TiCdCu₂S₄ (space group I-42m)
functional: HSE06+D3(BJ)
calculated minimum direct band gap: 1.933 eV

2H-AuAlO2 (space group P63/mmc), (10-10) surface, 12.7 Å film
functional: HSE06@PBE
calculated minimum direct band gap: 2.120 eV

HInO2 (space group Pmn21)
functional: HSE06@PBE
calculated minimum direct band gap: 3.578 eV
measured: optical gap = 3.7 eV (at an unstated temperature, by diffuse reflectance, on a powder)

SiO₂, slab model of the (0001) surface, roughly 7 Å in thickness, outermost O sites occupied by Se
functional: HSE06@PBE
calculated minimum direct band gap: 3.528 eV